Computed values

Within r²SCAN+rVV10, Al3B4O12Tl (space group C2/c) is found to have a shear modulus of 108 GPa and a Young's modulus of 275 GPa.

cobalt titanium trioxide (space group R-3) was studied in r²SCAN+U, where its largest atomic moment equals 2.59 μB, its magnetisation equals 0.00 T and its lead of parallel spins over the best other order equals -3 meV per magnetic atom. Experiment gives it an ordered moment of 3.08 μB (ilmenite, for Co, 1.5 K, neutron powder diffraction).